Simulation summary

* DyTaN2 [Pnma], (110) surface: r²SCAN γ_surf 1.86 J/m2
* Tl2GeO3 [Cmc21], (100) surface: r²SCAN E_vac − E_VBM 5.46 eV
* (20-21)-oriented Ti2HgN surface [P63/mmc]: r²SCAN γ_surf 1.75 J/m2
* Ba8Ta7ReO16N8 [P4mm]: r²SCAN ΔEf -2.50 eV atom⁻¹
* Ni6Zn2B [Fm-3m]: r²SCAN+rVV10 calculated band-gap energy 0.00 eV
* ordered InSe0.5S0.5 [R3m]: HSE06 calculated band-gap energy 1.27 eV
* Sc3TaN4 [Pm-3m]: r²SCAN volume per atom 11.0 Å3/atom
* LaY [P63/mmc]: r²SCAN B0 26 GPa
* KNdTe2 [R-3m]: r²SCAN+rVV10 mass per unit volume 4.92 g/cm3, decomposition energy (negative if stable) -135 meV per atom
* CsCl-type yttrium monoantimonide [Pm-3m]: r²SCAN+rVV10 ΔEf -0.97 eV atom⁻¹ [lab value: YSb (Fm-3m): formation enthalpy -249.3 kJ/mol (powder, high-temperature direct synthesis calorimetry)]
* luzonite Ga0.75Al0.25As: HSE06 calculated minimum direct energy gap 1.75 eV, calculated band gap including spin-orbit coupling 1.63 eV [lab value: Ga0.75Al0.25As (alloy, F-43m): band gap 1.81 eV (film, 300 K, direct, reflectivity)]
* Zn2In2O5 [R3m]: HSE06 ΔEf -1.51 eV atom⁻¹
* SrPbO2 [P21/m]: rev-vdW-DF2 volume per atom 19.6 Å3/atom
* Ba3B6O11F2 [P21]: HSE06 calculated minimum direct energy gap 7.17 eV
* spinel magnesium gallium oxide, V_Ga^{×} center: r²SCAN total magnetic moment difference (cell with one vacancy minus perfect cell) 1 μ_B
* SnSbTe3 [R-3]: r²SCAN+rVV10 mass per unit volume 5.99 g/cm3, decomposition energy (negative if stable) 58 meV per atom, cohesive energy per atom 2.88 eV atom⁻¹
* YRuAl [Pnma]: r²SCAN+rVV10 net spin moment 0.00 Bohr magnetons per atom
* (101)-oriented FeNiPt2 surface [P4/mmm]: r²SCAN γ_surf 2.23 J/m2
* Ba2In2O5 [Ima2]: r²SCAN+rVV10 ΔEf -2.38 eV atom⁻¹
* Ni5Pt4 [I4/mmm]: r²SCAN net spin moment 0.65 Bohr magnetons per atom
* Y2Zn15Al2 [R-3m], (10-11) surface: r²SCAN Ead (intact N2, r2SCAN) -0.49 eV
* ScReAl [Imma]: r²SCAN ΔEf -0.47 eV atom⁻¹
* Fe2ScSe4 [P-1]: r²SCAN B0 53 GPa
* CuSbTe [C2/m]: rev-vdW-DF2 volume per atom 27.9 Å3/atom
* (211)-oriented Sc2RuRh surface [Fm-3m]: r²SCAN+rVV10 workfunction 3.64 eV
* ScSbO3 [R3m]: r²SCAN+rVV10 net spin moment 0.00 Bohr magnetons per atom
* beta-Ca2SiO4 [P21/c]: r²SCAN+U ΔSCF, scaled to measurement estimated lowest Eu²⁺ 4f→5d absorption energy 2.58 eV
* thortveitite-type indium pyrosilicate, Na_i center: r²SCAN, against HSE06's band edges donor ionisation energy (EC − ED) 0.40 eV, depth ΔE of the deepest defect level from the closer of Ec and Ev 0.40 eV
* Sc26HfN27 [Fm-3m], non-spin-polarized: r²SCAN calculated band-gap energy 0.00 eV
* (110)-oriented alpha-manganese(II) molybdate surface, against: GaAs: HSE06, as a correction to r²SCAN+U+rVV10 E_vac − E_VBM (HSE06) 6.37 eV, EA (HSE06) 2.94 eV
* ZnAlPS [R3m]: r²SCAN ΔEf -0.87 eV atom⁻¹
* rock-salt CaSe [Fm-3m]: r²SCAN+rVV10 shear elastic modulus 37 GPa, tensile modulus 91 GPa